First-principles data

Compound & Symmetry & Case & Theory & Remark & Result & observed \\
\hline
CoPtCu10 & C2/m & - & PET-OMat-S (machine-learned potential) & - & Hill shear modulus 52.29 GPa; VRH Young's modulus 140.7 GPa; highest Gamma-point phonon wavenumber of the calculated cell 252.7 cm⁻¹; alloy formation enthalpy from the Cmmm parent compounds PtCu$_{5}$ and CoCu$_{5}$ 6.999 meV per atom; Poisson's ratio (Hill) 0.345; polycrystalline longitudinal sound velocity 4.666 km/s & - \\
Sc$_{3}$AgGa$_{5}$ & P-62m & - & HISS+SOC & - & calculated band gap E$_{g}$ 0.00 eV & - \\
Cd$_{2}$Zn$_{3}$S$_{2}$Se$_{3}$ & Imm2 & - & r2SCAN+D4 & - & atomic volume 23.4 Å3/atom & - \\
Rb4HgP2 & R-3m & - & DFT (r2SCAN) & - & lowest Γ-point phonon frequency excluding acoustic modes (imaginary reported as negative) 38.98 cm⁻¹; average κ$_{L}$ at 300 K 0.915 W/(m K); basal-plane (⊥ c) lattice thermal conductivity at T = 300 K 0.933 W/(m K); c-axis phonon thermal conductivity κ$_{ph}$ at T = 300 K 0.879 W/(m K); average lattice thermal conductivity of the isotopically pure crystal at 300 K 0.917 W/(m K) & - \\
Hf$_{2}$Ti$_{2}$Se$_{5}$S$_{3}$ & P1 & - & hybrid DFT (HSE06) & doubtful: it includes the strain energy of another functional's geometry & formation energy -1.46 eV per atom & - \\
WGe$_{2}$ & I4/mmm & -2% biaxial strain in the (001) plane & DFT (r2SCAN) & - & lattice parameter a 3.257 Å; c-axis lattice parameter 8.265 Å; mass density 12.47 g/cc; mean nearest-neighbour (NN) spacing 2.666 Å; minimum first-shell distance around W 2.666 Å; maximum distance from W to its first-shell neighbors 2.790 Å & unstrained WGe2 (I4/mmm): a = 3.32, c = 8.192 Å (powder, diffraction); unstrained WGe2 (MoSi2 type, I4/mmm): density 12.1 g/cm³ (X-ray density, Ge-rich limit of homogeneity range, X-ray powder diffraction) \\
CsCdP & P-6m2 & - & WC & doubtful: the gap is so narrow that the bands may be inverted & harmonic average of the effective mass of holes over crystal directions 0.187 m₀ & - \\
Cd$_{3}$HgS$_{2}$Te$_{2}$ & P3m1 & - & Stillinger-Weber (force field) & - & atomic volume 29.1 Å3/atom & - \\
Pd$_{2}$Cl$_{5}$F$_{3}$ & Cm & - & evGW@r2SCAN & - & calculated lowest direct bandgap 2.092 eV & - \\
CaNiSe$_{2}$ & Cmcm & - & HSEsol & - & atomic volume 22.4 Å3/atom & - \\
CaBi$_{2}$HfO$_{6}$ & R3 & -3.6% biaxial strain in the (0001) plane & MACE-MPA-0 (machine-learned potential) & without LO-TO splitting & highest phonon wavenumber at q = 0 (without LO–TO splitting) 645 cm⁻¹ & - \\
ZrHfS$_{3}$Se & P3m1 & - & DD-r2SCANH & - & calculated band gap E$_{g}$ 1.46 eV & - \\
Ti2NSb & R3m & - & hybrid DFT (HSE06) & - & near-Fermi-level density of states (DOS, window half-width ≈ 0.2 eV) 0.349 states/eV per atom; avg. Fermi velocity v$_{F}$ 5.876 10⁵ m/s & - \\
PdAs$_{2}$ & Pa-3 & - & PET-OMAD-S (machine-learned potential) & - & Hill shear modulus 55.04 GPa; VRH Young's modulus 143.1 GPa; C$_{11}$ 214.9 GPa; C$_{12}$ 71.16 GPa; C$_{44}$ 45.99 GPa; highest Gamma-point phonon wavenumber of the calculated cell 257.9 cm⁻¹ & - \\
LaCoAl5 & P4/mmm & - & r2SCAN-L & - & atomic volume 18.3 Å3/atom & - \\
Fr4ZnAs2 & R-3m & - & rVV10 & without LO-TO splitting & highest phonon wavenumber at q = 0 (without LO–TO splitting) 296 cm⁻¹ & - \\